Simulation summary

strontium ruthenium oxide SrRuO₃ in I4/mcm, #140, (001) in-plane biaxial strain of +1% by PBEsol -> mean atomic volume 12.0 Å³ per atom [measured: unstrained SrRuO3 (Pnma): volume = 12.08 Å³/atom (diffraction)]
As1 Ga1 In1 Sb1 in R3m, #160, 4 GPa by PBE (remark: without LO-TO splitting) -> highest-frequency Γ mode without LO–TO splitting 251 cm⁻¹
HfSnO4 in Cmmm, +1% biaxial strain in the (001) plane by WC -> theoretical band gap E_g 1.97 eV
strontium zirconium osmium oxide Sr₃ZrOsO₇ in I4mm, #107 by SevenNet-0 (machine-learned potential) -> bulk modulus K 131 GPa
BaSnZr2O6 in Pmm2, -3.6% biaxial strain in the (010) plane by HSE06@PBE -> theoretical band gap E_g 4.03 eV
ordered BaSi₁.₅Ge₀.₅ in C222₁, #20 by SevenNet-0 (machine-learned potential) -> E_form -0.43 eV per atom
silver tantalum niobium oxide Ag₂TaNbO₆ in R3, #146 by PBEsol -> mean atomic volume 12.0 Å³ per atom
Al4 As4 In3 P3 in R3m, #160, uniaxial strain ∥ [0001]: +1.6% by PBEsol -> lattice parameter a 4.054 angstrom, c-axis lattice parameter 71.08 angstrom, calculated density 4.160 g/cm^3, avg. NN distance r_NN 2.467 angstrom, shortest center-to-vertex distance in the P coordination polyhedron 2.372 angstrom, d_max from P to its first coordination shell 2.573 angstrom